When Co3Cu(11-20) surface (space group No. 166) (6.1 Å thick film) is calculated with r2SCAN+rVV10, the WF is 4.58 eV.
When the (101) surface of Tl2SeI4 (space group I4/mmm) (11.7 Å film) is calculated with HISS, the theoretical Eg is 2.55 eV.
We ran GGA-PBEsol on the (100) surface of CaAgAsO4 (space group I-4) (11.1 Å film) and found that its electron affinity (EA) is 3.97 eV.
When Se_C (site 2 of 2) in C (space group No. 166) (1 out of 52) is calculated with rVV10, the theoretical highest occupied to lowest unoccupied eigenvalue gap is 0.058 eV.
We ran HSE06 hybrid DFT on Zn_Te (q = 0) (next to 3 Cd and 1 Zn) in Cd4Zn4S5Te3 (space group No. 156) (supercell size: 48 atoms) and found that its average outward displacement of the defect's nearest neighbors is -0.172 Å and its maximum atomic displacement in the host lattice is 0.427 Å.
When InAlSe2(0 0 1) surface (space group No. 15) (17.2 Å thick film) is calculated with DFT-LDA (remark: doubtful: it includes the strain energy of another functional's geometry), the surface energy per unit area is 0.53 J/m².
When TaMn5Al4 (space group No. 123) is calculated with MACE-MPA-0 (machine-learned potential), the elastic constant C44 is 105.9 GPa, the ν (Hill average) is 0.287, the polycrystalline P-wave velocity is 5.574 km/s, the polycrystalline transverse sound velocity is 3.045 km/s and the θD^el is 425.7 K.
When As_S (site 4 of 5) in Cd4Hg3S5Se2 (space group No. 8) (1 out of 15) is calculated with MS-B86bl (remark: doubtful: it includes the strain energy of another functional's geometry), the substitutional energy is 1.14 eV.
We ran GGA-PBEsol on Cu substituting for Ca in Ca6VO8 (space group Fm-3m) (1 in 12) and found that its net magnetic moment of the simulation cell (spin only) is 1 μ_B and its maximum atom-resolved spin moment is 0.443 μ_B.
When Hf_Y (next to 5 P and 1 Se) in Y4P3Se (space group No. 139) (1 out of 16) is calculated with rev-vdW-DF2 (remark: doubtful: it includes the strain energy of another functional's geometry), the substitutional energy is 1.37 eV.
We ran DFT-LDA on keithconnite (Pd20Te7) and found that its average DOS within approximately ±0.4 eV of the Fermi level is 0.446 states/eV per atom.
When t-HfO2(1 0 1) surface (5.8 Å thick film) is calculated with HSE06 hybrid DFT, the theoretical direct gap Eg,dir is 6.179 eV. Experiment gives bulk HfO2 (monoclinic, P21/c) a smallest direct gap of 5.61 eV (powder, 300 K, diffuse reflectance).